Calculated properties

HSE06 run on half-Heusler ZrNiSn [F-43m] finished: computed band gap = 0.59 eV [expt.: band gap = 0.46 eV (activation of high-temperature resistivity)]
MS2 run on strontium peroxide [#139] finished: computed band gap = 3.63 eV
QSGW run on antifluorite potassium telluride, geometry: r2SCAN-rVV10 finished: computed band gap = 4.85 eV
B3LYP run on O'3-sodium nickel oxide finished: computed band gap = 2.37 eV